First-principles data

Crystal; Symmetry; Case; Method; Result; measured
rhombohedral Mg2Cd5STe6; R3m; +2.4% biaxial (0001) strain at constant perpendicular cell length; B3LYP+SOC; "calculated Eg (direct) 1.048 eV; strain energy Es 10.05 meV/atom; mean in-plane normal stress in the tension-positive convention 1.821 GPa"; -
tetragonal SrCaS2; P4/mmm; +1.5% isotropic strain within the (001) plane; r2SCAN; out-of-plane strain ε⊥ for the (001) orientation -0.482 %; -
monoclinic Y4VP2Se; P2/m; -; MACE-MPA-0 (machine-learned potential); incompressibility 71 GPa; -
triclinic Cd2SnPbGe2P2As2; P1; +0.8% isotropic strain within the (100) plane; r2SCAN; V/N 24.8 Å^3/atom; -
4H-germanium; P6_3/mmc; -0.8% uniaxial deformation along [11-20]; PBEsol; calculated band gap 0.00 eV; -
Al2NP; P3m1; +0.5% biaxial strain in the (0001) plane; r2SCAN; out-of-plane strain ε⊥ for the (0001) orientation -0.314 %; -
trigonal Pd2Au7; P-31m; -; EAM (force field); "Voigt–Reuss–Hill shear modulus 31.96 GPa; isotropic Young's modulus in the Voigt–Reuss–Hill (VRH) scheme 90.28 GPa; elastic tensor component C11 225.1 GPa; elastic tensor component C12 150.2 GPa; elastic tensor component C13 140.4 GPa; elastic tensor component C33 238.3 GPa"; -
Zn2SiO4; Fd-3m; -; PBEsol; V/N 9.7 Å^3/atom; Zn2SiO4 (R-3): volume = 12.52 Å³/atom (diffraction)
tetragonal Sc4Ti4SiGe3; I4mm; -; PET-OMat-S (machine-learned potential); incompressibility 95 GPa; -
hexagonal Ni6InSb; P-6m2; -; RPA@r2SCAN; E_f -0.13 eV per atom; -
rhombohedral MgPb3SnSe5; R3m; -; HSE06; V/N 27.2 Å^3/atom; -
tetragonal BaSr2Ga; P4mm; -; PBEsol; E_f -0.20 eV per atom; -
rhombohedral KZn2BS3Cl2; R32; -; LDA; calculated Eg (direct) 2.845 eV; -
tetragonal KBiZr2O6; P4mm; fixed KBiTi2O6 cell; TPSS; calculated band gap 3.51 eV; -
rhombohedral W2GaC; R3m; -1.2% isotropic strain within the (0001) plane; PBEsol; min. optical phonon freq. at Γ (imag. as negative) 91.48 cm-1; -
Ca3AlN3; P4/mmm; -; PBEsol; "elastic tensor component C33 148.1 GPa; elastic tensor component C44 33.92 GPa; Poisson's ratio (Voigt–Reuss–Hill average) 0.269; longitudinal sound velocity vl (polycrystalline) 6.950 km/s; transverse elastic wave velocity in the polycrystal 3.909 km/s; Debye characteristic temperature from elastic data 515.9 K"; -
sphalerite-type cadmium telluride; -; +1% uniaxial deformation along [001]; PBEsol; V/N 34.3 Å^3/atom; unstrained CdTe (F-43m): volume = 34.01 Å³/atom (diffraction)
orthorhombic Y6Zn3Al2Ga; Immm; -; PBEsol; calculated band gap 0.00 eV; -
tetragonal Au3SnBi2; I4/mmm; -; HSE06; V/N 24.8 Å^3/atom; -
SnTiO3; P21/m; -; mBJ; calculated band gap 2.21 eV; SnTiO3 (R-3): band gap = 1.82 eV (powder, diffuse reflectance)
orthorhombic Sc9Hf2Zr; Immm; -2.25% uniaxial deformation along [010]; SevenNet-0 (machine-learned potential); "strain energy Es 1.725 meV/atom; uniaxial stress σ (positive in tension) -0.907 GPa"; -
tetragonal CuGa2AsSe2; I-4m2; -; GW (G₀W₀@r2SCAN); calculated band gap 0.43 eV; -
orthorhombic CaCdZn2S4; Amm2; +1.5% uniaxial deformation along [100]; r2SCANh; calculated Eg (direct) 2.792 eV; -
Mg2InHf3Ir6; Immm; -; r2SCAN+rVV10; V/N 16.2 Å^3/atom; -